Calculated properties

With HSE06@PBE, we obtain for K4InTaCl12 (space group R-3m, #166) (+3% biaxial (0001) strain at constant perpendicular cell length) a theoretical smallest direct gap of 3.456 eV.
As measured, La2O3 (C-form, Ia-3) has an optical gap of 5.6 eV (film, onset of strong absorption, UV absorption edge). Calculations on hexagonal La2O3 (space group P-3m1) with GW (G₀W₀@PBE) yield a theoretical smallest direct gap of 5.531 eV.
With HSE06, we obtain for zirconium disulfide (space group Fm-3m, #225) a theoretical smallest direct gap of 0.659 eV.
Calculations on Ca2H2ClBr (space group P4mm, #99) (-3% biaxial (001) strain at constant perpendicular cell length) with r²SCAN+D3(BJ) yield a theoretical smallest direct gap of 4.325 eV.
Experimentally, unstrained RbCl (NaCl type, Fm-3m) has a band gap of 8.2 eV. With PBEsol, we obtain for B1 rubidium chloride ((001)-plane biaxial strain: +1.5%) a theoretical smallest direct gap of 4.801 eV.
Calculations on CaSrNF (space group R3m, #160) ((0001)-plane biaxial strain: +1%) with GW (G₀W₀@PBE) yield a theoretical smallest direct gap of 2.933 eV.
Measurements on Sn3N4 (γ, spinel, Fd-3m) at ambient pressure find a band gap of 1.55 eV. Calculations on spinel Sn3N4 (space group Fd-3m) (at 6 GPa) with r2SCAN yield a theoretical smallest direct gap of 1.231 eV.
With r²SCAN+rVV10, we obtain for CdMg3STe3 (space group Pmm2, #25) a theoretical smallest direct gap of 1.948 eV.
With HSE03, we obtain for Sc3Ga2N5 (space group I4/mmm) (on the lattice of Sc3In2N5) a theoretical smallest direct gap of 0.862 eV.
With vdW-DF-C09, we obtain for Cd3SSe2 (space group Cm, #8) (uniaxial strain ∥ [001]: -0.5%) a theoretical smallest direct gap of 0.708 eV.
Calculations on Mg2CdZnO4 (space group Pm, #6) (+1.6% biaxial (001) strain at constant perpendicular cell length) with PBEsol yield a theoretical smallest direct gap of 1.122 eV.
Experiment gives YNbO4 (C2/c) an optical gap of 4.4 eV (at an unstated temperature, from Tauc plots of transmittance, on a single crystal). With revPBE, we obtain for YNbO4 (space group P21/c) (+2.4% uniaxial strain along [001], other dimensions held) a theoretical smallest direct gap of 2.028 eV.